DFT results

According to r2SCAN+D4, ordered GeSe0.75S0.25 [P-1] has a lattice contribution to the thermal conductivity along a at 300 K (Boltzmann transport, r2SCAN functional) of 4.68 W/(m·K), a κL along b at 300 K (r2SCAN, phonon BTE) of 4.86 W/(m·K), a κph ∥ c (300 K, BTE, r2SCAN) of 1.97 W/(m·K), a four-phonon (4ph) share of scattering among the phonons responsible for heat transport at 300 K from the Peierls–Boltzmann equation in r2SCAN of 11.0 %, a r2SCAN BTE mean free path Λ50 at 50% thermal conductivity accumulation at 300 K of 34.0 nm and a mean κ_lat at 300 K with no phonon–isotope scattering (r2SCAN phonon BTE) of 4.03 W/(m·K).

According to DFT-r2SCAN, LiAl2PS2 [Cmc21] has a lattice contribution to the thermal conductivity along a at 300 K (Boltzmann transport, r2SCAN functional) of 42.39 W/(m·K), a κL along b at 300 K (r2SCAN, phonon BTE) of 11.17 W/(m·K), a κph ∥ c (300 K, BTE, r2SCAN) of 28.13 W/(m·K), a r2SCAN BTE mean free path Λ50 at 50% thermal conductivity accumulation at 300 K of 146.8 nm, a mean κ_lat at 300 K with no phonon–isotope scattering (r2SCAN phonon BTE) of 27.67 W/(m·K) and a four-phonon (4ph) share of scattering among the phonons responsible for heat transport at 300 K from the Peierls–Boltzmann equation in r2SCAN of 11.7 %.

According to r2SCAN+rVV10, SrIn2P2 [P63/mmc] has a lattice contribution to the thermal conductivity along a at 300 K (Boltzmann transport, r2SCAN functional) of 8.81 W/(m·K), a κL along b at 300 K (r2SCAN, phonon BTE) of 8.81 W/(m·K), a κph ∥ c (300 K, BTE, r2SCAN) of 5.77 W/(m·K), a r2SCAN BTE mean free path Λ50 at 50% thermal conductivity accumulation at 300 K of 69.3 nm, a mean κ_lat at 300 K with no phonon–isotope scattering (r2SCAN phonon BTE) of 7.83 W/(m·K) and a four-phonon (4ph) share of scattering among the phonons responsible for heat transport at 300 K from the Peierls–Boltzmann equation in r2SCAN of 7.0 %.

At the r2SCAN+rVV10 level, Al2BiSb [I-42d] shows a lattice contribution to the thermal conductivity along a at 300 K (Boltzmann transport, r2SCAN functional) of 19.00 W/(m·K), a κL along b at 300 K (r2SCAN, phonon BTE) of 19.00 W/(m·K), a κph ∥ c (300 K, BTE, r2SCAN) of 16.86 W/(m·K), a r2SCAN BTE mean free path Λ50 at 50% thermal conductivity accumulation at 300 K of 318.2 nm, a mean κ_lat at 300 K with no phonon–isotope scattering (r2SCAN phonon BTE) of 18.39 W/(m·K) and a four-phonon (4ph) share of scattering among the phonons responsible for heat transport at 300 K from the Peierls–Boltzmann equation in r2SCAN of 14.8 %.

When ZnGeAs2 (I-42d) is measured, the thermal conductivity is 11.3 W/(m K) (298 K) and the thermal conductivity is 0.11 W/(cm K) (300 K). According to DFT-r2SCAN, ZnGeAs2 [Pna21] has a lattice contribution to the thermal conductivity along a at 300 K (Boltzmann transport, r2SCAN functional) of 16.85 W/(m·K), a κL along b at 300 K (r2SCAN, phonon BTE) of 16.45 W/(m·K), a κph ∥ c (300 K, BTE, r2SCAN) of 16.94 W/(m·K), a r2SCAN BTE mean free path Λ50 at 50% thermal conductivity accumulation at 300 K of 218.2 nm, a mean κ_lat at 300 K with no phonon–isotope scattering (r2SCAN phonon BTE) of 17.23 W/(m·K) and a four-phonon (4ph) share of scattering among the phonons responsible for heat transport at 300 K from the Peierls–Boltzmann equation in r2SCAN of 8.2 %.

At the r2SCAN+rVV10 level, In5As3S3 [Pmm2] shows a lattice contribution to the thermal conductivity along a at 300 K (Boltzmann transport, r2SCAN functional) of 6.33 W/(m·K), a κL along b at 300 K (r2SCAN, phonon BTE) of 2.32 W/(m·K), a κph ∥ c (300 K, BTE, r2SCAN) of 3.33 W/(m·K), a r2SCAN BTE mean free path Λ50 at 50% thermal conductivity accumulation at 300 K of 65.4 nm, a mean κ_lat at 300 K with no phonon–isotope scattering (r2SCAN phonon BTE) of 4.01 W/(m·K) and a four-phonon (4ph) share of scattering among the phonons responsible for heat transport at 300 K from the Peierls–Boltzmann equation in r2SCAN of 32.5 %.

According to r2SCAN+rVV10, HgZnTe2 [Ibam] has a lattice contribution to the thermal conductivity along a at 300 K (Boltzmann transport, r2SCAN functional) of 1.58 W/(m·K), a κL along b at 300 K (r2SCAN, phonon BTE) of 0.59 W/(m·K), a κph ∥ c (300 K, BTE, r2SCAN) of 1.63 W/(m·K), a r2SCAN BTE mean free path Λ50 at 50% thermal conductivity accumulation at 300 K of 17.2 nm, a mean κ_lat at 300 K with no phonon–isotope scattering (r2SCAN phonon BTE) of 1.28 W/(m·K) and a four-phonon (4ph) share of scattering among the phonons responsible for heat transport at 300 K from the Peierls–Boltzmann equation in r2SCAN of 27.0 %.

At the DFT-r2SCAN level, YWB4 [Pbam] (remark: without scattering by electrons; metallic, and in good metals electrons carry most of the heat; the lattice part leaves out scattering by electrons, so may be too high) shows a lattice contribution to the thermal conductivity along a at 300 K (Boltzmann transport, r2SCAN functional) of 37.99 W/(m·K), a κL along b at 300 K (r2SCAN, phonon BTE) of 27.79 W/(m·K), a κph ∥ c (300 K, BTE, r2SCAN) of 52.34 W/(m·K), a mean κ_lat at 300 K with no phonon–isotope scattering (r2SCAN phonon BTE) of 41.39 W/(m·K) and a κL along the highest-κ direction at 300 K (r2SCAN, BTE) of 52.34 W/(m·K).

In the lab, ZrO2 (cubic, Fm-3m) shows a thermal conductivity of 2 W/(m K) (ceramic). In the lab, ZrO2 (phase not stated) shows a thermal conductivity of 2 W/(m K) (ceramic, stabilised). At the DFT-r2SCAN level, polar orthorhombic ZrO2 shows a lattice contribution to the thermal conductivity along a at 300 K (Boltzmann transport, r2SCAN functional) of 8.21 W/(m·K), a κL along b at 300 K (r2SCAN, phonon BTE) of 7.78 W/(m·K), a κph ∥ c (300 K, BTE, r2SCAN) of 9.73 W/(m·K), a r2SCAN BTE mean free path Λ50 at 50% thermal conductivity accumulation at 300 K of 31.1 nm, a mean κ_lat at 300 K with no phonon–isotope scattering (r2SCAN phonon BTE) of 8.66 W/(m·K) and a four-phonon (4ph) share of scattering among the phonons responsible for heat transport at 300 K from the Peierls–Boltzmann equation in r2SCAN of 2.6 %.

Experiment gives Bi4Ge3O12 (I-43d) a thermal conductivity of 2.59 W/(m K) (eulytine, single crystal, 300 K). At the DFT-r2SCAN level, Bi4Ge3O12 [I-43d] shows a lattice contribution to the thermal conductivity along a at 300 K (Boltzmann transport, r2SCAN functional) of 1.93 W/(m·K), a κL along b at 300 K (r2SCAN, phonon BTE) of 1.93 W/(m·K), a κph ∥ c (300 K, BTE, r2SCAN) of 1.93 W/(m·K), a r2SCAN BTE mean free path Λ50 at 50% thermal conductivity accumulation at 300 K of 51.3 nm, a mean κ_lat at 300 K with no phonon–isotope scattering (r2SCAN phonon BTE) of 2.08 W/(m·K) and a four-phonon (4ph) share of scattering among the phonons responsible for heat transport at 300 K from the Peierls–Boltzmann equation in r2SCAN of 12.5 %.

At the DFT-r2SCAN level, Cu2SiO3 [Cmc21] shows a lattice contribution to the thermal conductivity along a at 300 K (Boltzmann transport, r2SCAN functional) of 4.68 W/(m·K), a κL along b at 300 K (r2SCAN, phonon BTE) of 2.84 W/(m·K), a κph ∥ c (300 K, BTE, r2SCAN) of 3.51 W/(m·K), a r2SCAN BTE mean free path Λ50 at 50% thermal conductivity accumulation at 300 K of 5.6 nm, a mean κ_lat at 300 K with no phonon–isotope scattering (r2SCAN phonon BTE) of 3.70 W/(m·K) and a four-phonon (4ph) share of scattering among the phonons responsible for heat transport at 300 K from the Peierls–Boltzmann equation in r2SCAN of 21.0 %.

At the DFT-r2SCAN level, ordered Hf0.25Zr0.75O2 [I-42m] shows a lattice contribution to the thermal conductivity along a at 300 K (Boltzmann transport, r2SCAN functional) of 3.79 W/(m·K), a κL along b at 300 K (r2SCAN, phonon BTE) of 3.79 W/(m·K), a κph ∥ c (300 K, BTE, r2SCAN) of 3.03 W/(m·K), a r2SCAN BTE mean free path Λ50 at 50% thermal conductivity accumulation at 300 K of 1.5 nm, a mean κ_lat at 300 K with no phonon–isotope scattering (r2SCAN phonon BTE) of 3.54 W/(m·K) and a four-phonon (4ph) share of scattering among the phonons responsible for heat transport at 300 K from the Peierls–Boltzmann equation in r2SCAN of 12.8 %.

At the DFT-r2SCAN level, CdAlGe3Si3AsS [Cm] shows a lattice contribution to the thermal conductivity along a at 300 K (Boltzmann transport, r2SCAN functional) of 9.44 W/(m·K), a κL along b at 300 K (r2SCAN, phonon BTE) of 19.15 W/(m·K), a κph ∥ c (300 K, BTE, r2SCAN) of 12.12 W/(m·K), a r2SCAN BTE mean free path Λ50 at 50% thermal conductivity accumulation at 300 K of 147.0 nm, a mean κ_lat at 300 K with no phonon–isotope scattering (r2SCAN phonon BTE) of 14.50 W/(m·K) and a four-phonon (4ph) share of scattering among the phonons responsible for heat transport at 300 K from the Peierls–Boltzmann equation in r2SCAN of 11.5 %.

According to r2SCAN+rVV10, In2AlSb3 [I-4m2] has a lattice contribution to the thermal conductivity along a at 300 K (Boltzmann transport, r2SCAN functional) of 13.62 W/(m·K), a κL along b at 300 K (r2SCAN, phonon BTE) of 13.62 W/(m·K), a κph ∥ c (300 K, BTE, r2SCAN) of 8.02 W/(m·K), a r2SCAN BTE mean free path Λ50 at 50% thermal conductivity accumulation at 300 K of 237.1 nm, a mean κ_lat at 300 K with no phonon–isotope scattering (r2SCAN phonon BTE) of 11.82 W/(m·K) and a four-phonon (4ph) share of scattering among the phonons responsible for heat transport at 300 K from the Peierls–Boltzmann equation in r2SCAN of 20.2 %.

Measurements on Ga0.25In0.75As (alloy, F-43m) find a thermal conductivity of 0.08 W/(cm K) (polycrystal, 300 K). According to r2SCAN+rVV10, luzonite-type In3GaAs4 [P-43m] has a lattice contribution to the thermal conductivity along a at 300 K (Boltzmann transport, r2SCAN functional) of 18.07 W/(m·K), a κL along b at 300 K (r2SCAN, phonon BTE) of 18.07 W/(m·K), a κph ∥ c (300 K, BTE, r2SCAN) of 18.07 W/(m·K), a r2SCAN BTE mean free path Λ50 at 50% thermal conductivity accumulation at 300 K of 286.1 nm, a mean κ_lat at 300 K with no phonon–isotope scattering (r2SCAN phonon BTE) of 18.11 W/(m·K) and a four-phonon (4ph) share of scattering among the phonons responsible for heat transport at 300 K from the Peierls–Boltzmann equation in r2SCAN of 15.0 %.

According to r2SCAN+rVV10, BeGeN2 [Pmc21] has a lattice contribution to the thermal conductivity along a at 300 K (Boltzmann transport, r2SCAN functional) of 134.73 W/(m·K), a κL along b at 300 K (r2SCAN, phonon BTE) of 69.71 W/(m·K), a κph ∥ c (300 K, BTE, r2SCAN) of 72.57 W/(m·K), a r2SCAN BTE mean free path Λ50 at 50% thermal conductivity accumulation at 300 K of 211.5 nm, a mean κ_lat at 300 K with no phonon–isotope scattering (r2SCAN phonon BTE) of 116.10 W/(m·K) and a four-phonon (4ph) share of scattering among the phonons responsible for heat transport at 300 K from the Peierls–Boltzmann equation in r2SCAN of 1.0 %.

At the r2SCAN+rVV10 level, BeSnSb2 [I-42d] shows a lattice contribution to the thermal conductivity along a at 300 K (Boltzmann transport, r2SCAN functional) of 20.97 W/(m·K), a κL along b at 300 K (r2SCAN, phonon BTE) of 20.97 W/(m·K), a κph ∥ c (300 K, BTE, r2SCAN) of 18.27 W/(m·K), a r2SCAN BTE mean free path Λ50 at 50% thermal conductivity accumulation at 300 K of 650.9 nm, a mean κ_lat at 300 K with no phonon–isotope scattering (r2SCAN phonon BTE) of 20.63 W/(m·K) and a four-phonon (4ph) share of scattering among the phonons responsible for heat transport at 300 K from the Peierls–Boltzmann equation in r2SCAN of 7.8 %.

At the DFT-r2SCAN level, Mn2SnS4 [Cmmm] (remark: without scattering by spins) shows a lattice contribution to the thermal conductivity along a at 300 K (Boltzmann transport, r2SCAN functional) of 2.16 W/(m·K), a κL along b at 300 K (r2SCAN, phonon BTE) of 2.19 W/(m·K), a κph ∥ c (300 K, BTE, r2SCAN) of 3.80 W/(m·K), a mean κ_lat at 300 K with no phonon–isotope scattering (r2SCAN phonon BTE) of 2.73 W/(m·K) and a κL along the highest-κ direction at 300 K (r2SCAN, BTE) of 3.80 W/(m·K).

At the DFT-r2SCAN level, Ca3La7Ce3N13 [Cm] shows a lattice contribution to the thermal conductivity along a at 300 K (Boltzmann transport, r2SCAN functional) of 1.73 W/(m·K), a κL along b at 300 K (r2SCAN, phonon BTE) of 2.59 W/(m·K), a κph ∥ c (300 K, BTE, r2SCAN) of 1.58 W/(m·K), a r2SCAN BTE mean free path Λ50 at 50% thermal conductivity accumulation at 300 K of 9.4 nm, a mean κ_lat at 300 K with no phonon–isotope scattering (r2SCAN phonon BTE) of 1.98 W/(m·K) and a four-phonon (4ph) share of scattering among the phonons responsible for heat transport at 300 K from the Peierls–Boltzmann equation in r2SCAN of 13.6 %.

At the DFT-r2SCAN level, CsSnBi [Imm2] shows a lattice contribution to the thermal conductivity along a at 300 K (Boltzmann transport, r2SCAN functional) of 0.25 W/(m·K), a κL along b at 300 K (r2SCAN, phonon BTE) of 0.25 W/(m·K), a κph ∥ c (300 K, BTE, r2SCAN) of 0.24 W/(m·K), a r2SCAN BTE mean free path Λ50 at 50% thermal conductivity accumulation at 300 K of 11.9 nm, a mean κ_lat at 300 K with no phonon–isotope scattering (r2SCAN phonon BTE) of 0.25 W/(m·K) and a four-phonon (4ph) share of scattering among the phonons responsible for heat transport at 300 K from the Peierls–Boltzmann equation in r2SCAN of 15.0 %.

According to DFT-r2SCAN, wurtzite-stannite Cu2ZnGeS4 [Pmn21] has a lattice contribution to the thermal conductivity along a at 300 K (Boltzmann transport, r2SCAN functional) of 8.99 W/(m·K), a κL along b at 300 K (r2SCAN, phonon BTE) of 7.64 W/(m·K), a κph ∥ c (300 K, BTE, r2SCAN) of 9.33 W/(m·K), a r2SCAN BTE mean free path Λ50 at 50% thermal conductivity accumulation at 300 K of 179.5 nm, a mean κ_lat at 300 K with no phonon–isotope scattering (r2SCAN phonon BTE) of 8.74 W/(m·K) and a four-phonon (4ph) share of scattering among the phonons responsible for heat transport at 300 K from the Peierls–Boltzmann equation in r2SCAN of 13.1 %.

According to DFT-r2SCAN, Gd2GeO5 [P21/c] (remark: without scattering by spins) has a lattice contribution to the thermal conductivity along a at 300 K (Boltzmann transport, r2SCAN functional) of 1.72 W/(m·K), a κL along b at 300 K (r2SCAN, phonon BTE) of 2.40 W/(m·K), a κph ∥ c (300 K, BTE, r2SCAN) of 2.47 W/(m·K), a mean κ_lat at 300 K with no phonon–isotope scattering (r2SCAN phonon BTE) of 2.14 W/(m·K) and a κL along the highest-κ direction at 300 K (r2SCAN, BTE) of 2.54 W/(m·K).

According to DFT-r2SCAN, Cs4ZnGa2SnTe8 [Cc] has a lattice contribution to the thermal conductivity along a at 300 K (Boltzmann transport, r2SCAN functional) of 0.31 W/(m·K), a κL along b at 300 K (r2SCAN, phonon BTE) of 0.31 W/(m·K), a κph ∥ c (300 K, BTE, r2SCAN) of 0.17 W/(m·K), a r2SCAN BTE mean free path Λ50 at 50% thermal conductivity accumulation at 300 K of 13.3 nm, a mean κ_lat at 300 K with no phonon–isotope scattering (r2SCAN phonon BTE) of 0.26 W/(m·K) and a four-phonon (4ph) share of scattering among the phonons responsible for heat transport at 300 K from the Peierls–Boltzmann equation in r2SCAN of 20.6 %.

As measured, MoS2 (P63/mmc) has a thermal conductivity of 50 W/(m K) (in the basal plane, bulk) and a thermal conductivity of 4.75 W/(m K) (along c, 295 K, time-domain thermoreflectance). According to r2SCAN+rVV10, molybdenite (MoS2) [P63/mmc] has a lattice contribution to the thermal conductivity along a at 300 K (Boltzmann transport, r2SCAN functional) of 99.37 W/(m·K), a κL along b at 300 K (r2SCAN, phonon BTE) of 99.37 W/(m·K), a κph ∥ c (300 K, BTE, r2SCAN) of 4.33 W/(m·K), a r2SCAN BTE mean free path Λ50 at 50% thermal conductivity accumulation at 300 K of 157.2 nm, a mean κ_lat at 300 K with no phonon–isotope scattering (r2SCAN phonon BTE) of 81.08 W/(m·K) and a four-phonon (4ph) share of scattering among the phonons responsible for heat transport at 300 K from the Peierls–Boltzmann equation in r2SCAN of 2.0 %.

At the r2SCAN+rVV10 level, Na2MgSi [P4/nmm] shows a lattice contribution to the thermal conductivity along a at 300 K (Boltzmann transport, r2SCAN functional) of 2.14 W/(m·K), a κL along b at 300 K (r2SCAN, phonon BTE) of 2.14 W/(m·K), a κph ∥ c (300 K, BTE, r2SCAN) of 1.67 W/(m·K), a r2SCAN BTE mean free path Λ50 at 50% thermal conductivity accumulation at 300 K of 7.6 nm, a mean κ_lat at 300 K with no phonon–isotope scattering (r2SCAN phonon BTE) of 1.99 W/(m·K) and a four-phonon (4ph) share of scattering among the phonons responsible for heat transport at 300 K from the Peierls–Boltzmann equation in r2SCAN of 10.6 %.

At the r2SCAN+rVV10 level, rock-salt SrTe [Fm-3m] shows a lattice contribution to the thermal conductivity along a at 300 K (Boltzmann transport, r2SCAN functional) of 11.19 W/(m·K), a κL along b at 300 K (r2SCAN, phonon BTE) of 11.19 W/(m·K), a κph ∥ c (300 K, BTE, r2SCAN) of 11.19 W/(m·K), a r2SCAN BTE mean free path Λ50 at 50% thermal conductivity accumulation at 300 K of 33.8 nm, a mean κ_lat at 300 K with no phonon–isotope scattering (r2SCAN phonon BTE) of 11.64 W/(m·K) and a four-phonon (4ph) share of scattering among the phonons responsible for heat transport at 300 K from the Peierls–Boltzmann equation in r2SCAN of 16.2 %.

At the r2SCAN+rVV10 level, AgZnInTe3 [Cm] shows a lattice contribution to the thermal conductivity along a at 300 K (Boltzmann transport, r2SCAN functional) of 2.19 W/(m·K), a κL along b at 300 K (r2SCAN, phonon BTE) of 2.67 W/(m·K), a κph ∥ c (300 K, BTE, r2SCAN) of 2.13 W/(m·K), a r2SCAN BTE mean free path Λ50 at 50% thermal conductivity accumulation at 300 K of 70.5 nm, a mean κ_lat at 300 K with no phonon–isotope scattering (r2SCAN phonon BTE) of 2.36 W/(m·K) and a four-phonon (4ph) share of scattering among the phonons responsible for heat transport at 300 K from the Peierls–Boltzmann equation in r2SCAN of 29.0 %.

According to DFT-r2SCAN, ordered CsHg0.75Zn0.25In0.5Al0.5Te3 [C2] has a lattice contribution to the thermal conductivity along a at 300 K (Boltzmann transport, r2SCAN functional) of 0.29 W/(m·K), a κL along b at 300 K (r2SCAN, phonon BTE) of 0.26 W/(m·K), a κph ∥ c (300 K, BTE, r2SCAN) of 0.15 W/(m·K), a r2SCAN BTE mean free path Λ50 at 50% thermal conductivity accumulation at 300 K of 23.9 nm, a mean κ_lat at 300 K with no phonon–isotope scattering (r2SCAN phonon BTE) of 0.23 W/(m·K) and a four-phonon (4ph) share of scattering among the phonons responsible for heat transport at 300 K from the Peierls–Boltzmann equation in r2SCAN of 23.1 %.

According to DFT-r2SCAN, CuAlSeS [I212121] has a lattice contribution to the thermal conductivity along a at 300 K (Boltzmann transport, r2SCAN functional) of 5.19 W/(m·K), a κL along b at 300 K (r2SCAN, phonon BTE) of 5.00 W/(m·K), a κph ∥ c (300 K, BTE, r2SCAN) of 5.11 W/(m·K), a r2SCAN BTE mean free path Λ50 at 50% thermal conductivity accumulation at 300 K of 144.5 nm, a mean κ_lat at 300 K with no phonon–isotope scattering (r2SCAN phonon BTE) of 5.13 W/(m·K) and a four-phonon (4ph) share of scattering among the phonons responsible for heat transport at 300 K from the Peierls–Boltzmann equation in r2SCAN of 13.8 %.

At the DFT-r2SCAN level, MgCo2O4 [Pnma] shows a lattice contribution to the thermal conductivity along a at 300 K (Boltzmann transport, r2SCAN functional) of 6.82 W/(m·K), a κL along b at 300 K (r2SCAN, phonon BTE) of 26.07 W/(m·K), a κph ∥ c (300 K, BTE, r2SCAN) of 9.68 W/(m·K), a r2SCAN BTE mean free path Λ50 at 50% thermal conductivity accumulation at 300 K of 24.2 nm, a mean κ_lat at 300 K with no phonon–isotope scattering (r2SCAN phonon BTE) of 14.40 W/(m·K) and a four-phonon (4ph) share of scattering among the phonons responsible for heat transport at 300 K from the Peierls–Boltzmann equation in r2SCAN of 8.6 %.

According to DFT-r2SCAN, Lu6WO12 [R-3] has a lattice contribution to the thermal conductivity along a at 300 K (Boltzmann transport, r2SCAN functional) of 3.72 W/(m·K), a κL along b at 300 K (r2SCAN, phonon BTE) of 3.72 W/(m·K), a κph ∥ c (300 K, BTE, r2SCAN) of 4.86 W/(m·K), a r2SCAN BTE mean free path Λ50 at 50% thermal conductivity accumulation at 300 K of 53.1 nm, a mean κ_lat at 300 K with no phonon–isotope scattering (r2SCAN phonon BTE) of 4.10 W/(m·K) and a four-phonon (4ph) share of scattering among the phonons responsible for heat transport at 300 K from the Peierls–Boltzmann equation in r2SCAN of 12.9 %.

When SnS2 (P-3m1) is measured, the thermal conductivity is 3.45 W/(m K) (nanostructure, 16 nm, in the basal plane, 295 K, microfabricated thermoelectric measurement platform). According to DFT-r2SCAN, SnS2 [Fd-3m] has a lattice contribution to the thermal conductivity along a at 300 K (Boltzmann transport, r2SCAN functional) of 6.50 W/(m·K), a κL along b at 300 K (r2SCAN, phonon BTE) of 6.50 W/(m·K), a κph ∥ c (300 K, BTE, r2SCAN) of 6.50 W/(m·K), a r2SCAN BTE mean free path Λ50 at 50% thermal conductivity accumulation at 300 K of 107.3 nm, a mean κ_lat at 300 K with no phonon–isotope scattering (r2SCAN phonon BTE) of 6.64 W/(m·K) and a four-phonon (4ph) share of scattering among the phonons responsible for heat transport at 300 K from the Peierls–Boltzmann equation in r2SCAN of 4.0 %.